DFT results

PET-MAD-S 1.6 (machine-learned potential) run on SrCaNCl [R3m] finished: atomic volume = 21.1 Å³ per atom
r2SCAN+D3(BJ) run on wurtzite BP [P63mc], -3.6% uniaxial strain along [0001] finished: atomic volume = 11.2 Å³ per atom; vs measured: unstrained BP (F-43m): volume 11.68 Å³/atom (diffraction)
HSE06+D3(BJ) run on ZrTiS4 [P2/m] finished: atomic volume = 19.6 Å³ per atom
HSE06 run on NaRh3B [P6/mmm] finished: atomic volume = 13.8 Å³ per atom
r2SCAN run on BaCuIn3 [Pm-3m] finished: atomic volume = 27.9 Å³ per atom
MACE-MPA-0 (machine-learned potential) run on HfZrPb [P4/nmm] finished: atomic volume = 23.9 Å³ per atom
SevenNet-l3i5 (machine-learned potential) run on NbMoRu [P4/nmm] finished: atomic volume = 16.2 Å³ per atom
SevenNet-l3i5 (machine-learned potential) run on MgYAl4 [Immm] finished: atomic volume = 19.8 Å³ per atom
LDA run on Mn2N [P63/mmc], at p = 4 GPa finished: atomic volume = 8.2 Å³ per atom
PET-OMAD-S (machine-learned potential) run on 2H-BaNiO3 finished: atomic volume = 13.0 Å³ per atom; vs measured: volume 13.20 Å³/atom (diffraction)
r2SCAN run on TiSn3O8 [Immm] finished: atomic volume = 11.7 Å³ per atom
r2SCAN+SOC run on HfPt8 [I4/mmm] finished: atomic volume = 15.6 Å³ per atom
PET-OMAD-S (machine-learned potential) run on CdMg2S3 [Cc] finished: atomic volume = 23.2 Å³ per atom
r2SCAN+D4 run on AuGaS2 [I-42d] finished: atomic volume = 20.9 Å³ per atom
LDA run on Nb3AlC2 [P63/mmc] finished: atomic volume = 13.2 Å³ per atom
MACE-MPA-0 (machine-learned potential) run on LaBiFeAlO6 [R3] (remark: not the ground state) finished: atomic volume = 12.0 Å³ per atom
r2SCAN run on SrPbHf2O6 [Imm2] finished: atomic volume = 13.8 Å³ per atom
r2SCAN+D3(BJ) run on Zn2SnSe4 [I-4] finished: atomic volume = 25.0 Å³ per atom
LDA run on Mg2C3 [C2/m], uniaxial strain ε = +1.2% along [001] finished: atomic volume = 10.5 Å³ per atom
r2SCAN+rVV10 run on fluorite-type NiSi2, -2.25% (110) biaxial strain finished: atomic volume = 12.6 Å³ per atom; vs measured: unstrained NiSi2 (Fm-3m): volume 13.17 Å³/atom (diffraction)
HSE06 run on BaInGa3 [I-4m2] finished: atomic volume = 24.5 Å³ per atom
PET-MAD-S 1.6+D3(BJ) (machine-learned potential) run on Na2PdC2 [P-3m1], uniaxial strain ε = -3.6% along [0001] finished: atomic volume = 17.0 Å³ per atom
PET-OMAD-S+D3(BJ) (machine-learned potential) run on TiSeHI [Cm] finished: atomic volume = 16.8 Å³ per atom
LAK run on Hf2Se [P63/mmc] finished: atomic volume = 21.5 Å³ per atom